Simulation summary

Within MACE-MPA-0 (machine-learned potential), ordered RuGe0.25Si0.75 (R3) (uniaxial strain ε = -1.5% along [0001]) is found to have a volume of 13 Å³/atom. Within r²SCAN, Sn2SiGe7C10 (C2) (strained +1.5% in shear between [100] and [001]) is found to have a computed smallest direct gap of 1.665 eV. Within GGA-PBEsol, ordered CdS0.2Te0.8 (R3m) (uniaxial strain ε = -1.6% along [11-20]) is found to have a lattice constant a of 4.506 Å, a lattice constant c of 55.33 Å, a density of 5.724 g/cm³, a mean distance to the nearest neighbour of 2.717 Å, a shortest distance from Te to its first shell of neighbours of 2.780 Å and a longest distance from Te to its first shell of neighbours of 2.814 Å. ordered BeI1.25Br0.75 (P1) (-1.5% biaxial strain parallel to (001)) was studied in PBE+D3(BJ), where its volume equals 31 Å³/atom. GePb7 (P-43m) was studied in r²SCAN, where its energy of formation equals 0.2 eV/atom. ordered Sn0.125Si0.375Ge0.5 (R3m) (-0.75% biaxial strain parallel to (0001)) was studied in SevenNet-l3i5 (machine-learned potential), where its volume equals 23 Å³/atom. NaLaRu2O6 (P4/mmm) (constrained to the NaLaSn2O6 lattice) was studied in r²SCAN, where its computed band gap equals 0.0 eV. Within LDA, ZnGeO2 (P4/nmm) (remark: doubtful: it includes the strain energy of another functional's geometry) is found to have an energy of formation of -1.2 eV/atom. Within MACE-MPA-0 (machine-learned potential), Li2H2OTe (Pm) (remark: doubtful: it includes the strain energy of another functional's geometry) is found to have an energy of formation of -1.0 eV/atom. Within AM05, MoC (Fm-3m) (on the lattice of VC) is found to have a bulk modulus of 665 GPa. SrBaZr2O6 (P4/mmm) (uniaxial strain ε = +1.5% along [100]) was studied in PBE0@PBE, where its computed smallest direct gap equals 6.083 eV. In the lab, TiCu (P4/nmm) shows a formation enthalpy of -22.2 kJ/mol (powder, calorimetry). TiCu (P-6m2) was studied in GGA-PBEsol (remark: doubtful: it includes the strain energy of another functional's geometry), where its energy of formation equals 0.1 eV/atom. Ga3P2As (I-4m2) was studied in PET-OMAD-S (machine-learned potential), where its shear modulus (Hill average) equals 42.63 GPa, its Young's modulus (Hill average) equals 107.1 GPa, its elastic constant C11 equals 138.0 GPa, its elastic constant C12 equals 27.46 GPa, its elastic constant C13 equals 54.22 GPa and its elastic constant C33 equals 110.9 GPa. Within GGA-PBEsol, TaW (Cmmm) (uniaxial strain ε = +3% along [100]) is found to have a longest distance from W to its first shell of neighbours of 2.803 Å and a mean transverse strain of -0.960 %. fluorite-type PtAl2 was studied in GGA-PBE (remark: without LO-TO splitting), where its top optical phonon equals 286 cm-1. Within LDA, CsKHCl (P4mm) is found to have a computed smallest direct gap of 2.996 eV. Within GGA-PBEsol, kesterite MgCu2SnS4 (uniaxial strain ε = -0.75% along [001]) is found to have a mean electron mass of 0.09 m_e. Within SevenNet-l3i5 (machine-learned potential), Pt2BC2 (I4/mmm) is found to have a volume of 11 Å³/atom. Within GGA-PBE, LuScSi2O7 (C2) is found to have a hole mass (harmonic mean over directions) of 2.977 m_e. CuZn4As3 (P-6m2) was studied in MS2, where its density of states within about 0.2 eV of the Fermi level equals 0.279 states/eV per atom. Within PBE+D3(BJ), ordered Hf0.5Ti0.5I4 (P2) is found to have a computed band gap of 1.0 eV. Within PET-OMAD-S (machine-learned potential), GaInBN3 (P3m1) (remark: without LO-TO splitting) is found to have a top optical phonon of 1176 cm-1. alpha-FeSi2 (uniaxial strain ε = +0.75% along [100]) was studied in PET-OMat-S (machine-learned potential) (remark: without LO-TO splitting), where its top optical phonon equals 531 cm-1. Within GGA-PBEsol, a 2D form of PbSnGeSe4 (remark: doubtful) is found to have a work function of 5.6 eV. Within GGA-PBE, NbZr2O6 (P-3m1) is found to have a volume of 11 Å³/atom. YSc2N3 (Immm) was studied in GGA-PBEsol (remark: doubtful: it includes the strain energy of another functional's geometry), where its energy of formation equals -2.0 eV/atom. In the lab, HfSiO4 (hafnon (zircon structure), I41/amd) shows a formation enthalpy of -2050.6 kJ/mol (298 K, drop solution calorimetry). Within WC, HfSiO4 (Pmc21) (remark: doubtful: it includes the strain energy of another functional's geometry) is found to have an energy of formation of -3.0 eV/atom. ZrTaTe4 (P-3m1) (+1.5% uniaxial strain along [11-20], other dimensions held) was studied in r²SCAN+rVV10, where its computed band gap equals 0.0 eV. Within PET-OMAD-S (machine-learned potential), Te2Se7 (P1) is found to have an energy of formation of 0.0 eV/atom. Within PET-OMAD-S (machine-learned potential), NbWMo2 (Pm) (-2% biaxial strain parallel to (001)) is found to have an energy relative to the unstrained cell of 13.25 meV/atom and a mean in-plane stress, positive in tension of -6.746 GPa. R8 Ge ((0001) biaxial strain, ε_∥ = +2.4%, ε_⊥ = 0) was studied in GGA-PBE, where its energy relative to the unstrained cell equals 10.54 meV/atom and its mean in-plane stress, positive in tension equals 3.071 GPa. HfTa2 (Fd-3m) was studied in GGA-PBEsol, where its density equals 15.44 g/cm³, its mean distance to the nearest neighbour equals 2.896 Å, its lattice constant a equals 7.747 Å and its mean distance from the Ta site to its 6 nearest neighbours equals 2.739 Å.